First-principles data

Task: estimate the optB88-vdW result for trigonal Sn6STe5 (space group P-3m1).
Answer: atomic volume 31.5 Å^3/atom

Task: estimate the r²SCAN+D3(BJ)-ATM result for rhombohedral InLi2RbCl6 (space group R-3).
Answer: atomic volume 27.4 Å^3/atom

Q: What does DFT (LDA) give for CsCl-type AlRu?
A: The atomic volume is 12.9 Å^3/atom.
Experiment gives it a volume of 13.39 Å³/atom (diffraction).

Task: estimate the HSE06+D3(BJ) result for trigonal MoTiSSe3 (space group P3m1) (+0.8% biaxial strain in the (0001) plane).
Answer: atomic volume 19.3 Å^3/atom

Task: estimate the PET-OMat-S (machine-learned potential) result for Si3Ge5 (space group P-43m).
Answer: atomic volume 22.4 Å^3/atom

Q: What does DFT (r2SCAN) give for SiO2 (space group C2) (-0.75% uniaxial strain along [100])?
A: The atomic volume is 17.0 Å^3/atom.
In experiments on unstrained SiO2 (P3221), the volume is 13.03 Å³/atom (diffraction).

Q: What does PET-OMAD-S (machine-learned potential) give for trigonal Sn2Ni2ScLa (space group P-3m1) (at 3 GPa)?
A: The atomic volume is 19.7 Å^3/atom.

Q: What does PET-OMat-S (machine-learned potential) give for monoclinic NbN (space group Cm)?
A: The atomic volume is 12.2 Å^3/atom.
Experiment gives NbN (Fm-3m) a volume of 10.52 Å³/atom (diffraction).

Task: estimate the PET-OMAD-S (machine-learned potential) result for orthorhombic GaAl3P2As2 (space group Amm2) (+0.8% uniaxial strain along [100]).
Answer: atomic volume 21.7 Å^3/atom

Task: estimate the PET-OMat-S (machine-learned potential) result for orthorhombic SnHfTi2 (space group Cmcm).
Answer: atomic volume 19.2 Å^3/atom

Q: What does BEEF-vdW give for Zr3Au6Fe2Co (space group C2/m)?
A: The atomic volume is 17.0 Å^3/atom.

Task: estimate the r²SCAN+SOC result for tetragonal CuAgHf2 (space group P4mm).
Answer: atomic volume 18.0 Å^3/atom

Q: What does hybrid DFT (HSE06) give for Rb3AgTe (space group P63/m)?
A: The atomic volume is 45.8 Å^3/atom.

Q: What does DFT (PBEsol) give for orthorhombic GeSi4 (space group Imm2)?
A: The atomic volume is 20.5 Å^3/atom.

Task: estimate the DFT (r2SCAN) result for tetragonal MgTe (space group P4_2/mnm) (at 1 GPa).
Answer: atomic volume 34.2 Å^3/atom
In the lab, MgTe (P63mc) at ambient pressure shows a volume of 32.42 Å³/atom (diffraction).

Q: What does r²SCAN+D3(BJ) give for rhombohedral WSSe (space group R3m)?
A: The atomic volume is 19.2 Å^3/atom.

Task: estimate the LAK result for Pd5Al (space group P4/mmm).
Answer: atomic volume 15.8 Å^3/atom

Q: What does DFT (LDA) give for orthorhombic IrV?
A: The atomic volume is 13.1 Å^3/atom.
In experiments on it, the volume is 13.67 Å³/atom (diffraction).

Task: estimate the SCAN result for Mg2GeO4 (space group Fd-3m) (remark: doubtful: the pseudopotential, basis or grid may have caused an error).
Answer: atomic volume 10.0 Å^3/atom
In the lab, it shows a volume of 10.01 Å³/atom (diffraction).

Task: estimate the DFT (PBEsol) result for NaBeSb (space group P4/nmm).
Answer: atomic volume 21.0 Å^3/atom
Measurements on NaBeSb (P63/mmc) find a volume of 23.10 Å³/atom (diffraction).

Q: What does GFN1-xTB (tight binding) give for monoclinic In5P2As3 (space group Cm)?
A: The atomic volume is 27.4 Å^3/atom.

Task: estimate the DFT (PBEsol) result for InGa5As5Sb (space group P3m1).
Answer: atomic volume 24.5 Å^3/atom

Q: What does OFR2 give for tetragonal Mg2NaCsAs2 (space group P4mm)?
A: The atomic volume is 27.9 Å^3/atom.

Q: What does DFT (LDA) give for tetragonal LiRhCa2N (space group P4/mmm)?
A: The atomic volume is 18.2 Å^3/atom.

Task: estimate the GFN1-xTB (tight binding) result for orthorhombic SnGeSi6 (space group Pmm2).
Answer: atomic volume 23.3 Å^3/atom

Q: What does DFT (PBEsol) give for trigonal Sn2AuCu3 (space group P-3m1)?
A: The atomic volume is 16.2 Å^3/atom.

Task: estimate the DFT (LDA) result for rhombohedral SnPb3STe3 (space group R3m).
Answer: atomic volume 29.7 Å^3/atom

Q: What does DFT (PBEsol) give for CaEu2La3Zn3In3 (space group Imm2)?
A: The atomic volume is 27.2 Å^3/atom.

Q: What does hybrid DFT (HSE06) give for Ba2VO4 (space group I4/mmm)?
A: The atomic volume is 15.0 Å^3/atom.

Q: What does DFT (r2SCAN) give for tetragonal SnSi3 (space group P-4m2)?
A: The atomic volume is 23.4 Å^3/atom.

Q: What does PET-MAD-S 1.6 (machine-learned potential) give for tetragonal Al2S2Te (space group I4_1md)?
A: The atomic volume is 25.7 Å^3/atom.

Q: What does DFT (PBEsol) give for trigonal CMn2 (space group P-3m1)?
A: The atomic volume is 9.5 Å^3/atom.